Computed values

[r2SCAN] rhombohedral AsCd2O6Y (space group R3) (remark: without LO-TO splitting): highest zone-center phonon frequency = 739 cm-1
[sX-LDA] SrS (space group R3m): calculated band gap = 3.0 eV; vs experimental value: SrS (Fm-3m): band gap = 4.32 eV (an indirect gap, at an unstated temperature)
[PET-OMat-S (machine-learned potential)] tetragonal Ba-Sr-Pd compound Ba2Sr2Pd (space group P4/mmm): bulk modulus = 17 GPa
[r2SCAN+D3(BJ)] cubic radium zirconium tin oxide (Ra2ZrSnO6) (space group Fm-3m), +2% equibiaxial strain in (001): mean electronic relative permittivity = 4.401, long-wavelength refractive index (mean over directions) = 2.098, birefringence (extraordinary less ordinary index) = -0.001
[HSE06] SrGa2B2N (space group I4/mmm): density of states within about 0.2 eV of the Fermi level = 0.171 states/eV per atom
[HSE06+D3] monoclinic GeMgO3 (space group P2_1/m), +1.2% equibiaxial strain in (001): calculated band gap = 5.1 eV; vs experimental value: unstrained GeMgO3 (Pbca): optical gap = 5.68 eV (polycrystal, 295 K, diffuse reflectance)
[MS2] monoclinic As2GeMg2P2Pb (space group C2): mean electron effective mass = 0.12 m_e
[SevenNet-0 (machine-learned potential)] tetragonal Nb-Co-Al compound NbCo3Al2 (space group P4/mmm), at p = 5 GPa: lowest optical phonon at the zone centre (negative if imaginary) = 85.14 cm⁻¹
[r2SCAN] orthorhombic S2TeY2 (space group Immm) (remark: doubtful): mean lattice thermal conductivity at 300 K = 5.484 W/(m K), mean lattice thermal conductivity at 300 K with a single isotope of each element = 5.529 W/(m K)
[HSE06] AgRhS2 (space group R3m): formation energy = -0.5 eV/atom
[r2SCAN] tetragonal calcium gold zinc silicide (CaAuZn2Si) (space group I4mm) (remark: without LO-TO splitting): highest zone-center phonon frequency = 336 cm-1
[r2SCAN] orthorhombic niobium vanadium nitride (NbVN2) (space group Imm2): formation energy = -1.3 eV/atom
[SevenNet-l3i5 (machine-learned potential)] monoclinic lithium yttrium rhodium oxide (Li2YRhO4) (space group P2/m): bulk modulus = 91 GPa
[LDA] rhombohedral Sr-Ni-Cu compound Sr2NiCu (space group R3m): volume = 27 Å³/atom
[r2SCAN] orthorhombic Al3AsGaSb3 (space group Pmm2), -0.75% equibiaxial strain in (100): lowest optical phonon at the zone centre (negative if imaginary) = 64.33 cm⁻¹
[HSE06] tetragonal mercury lead selenide (HgPbSe2) (space group P-4m2): volume = 35 Å³/atom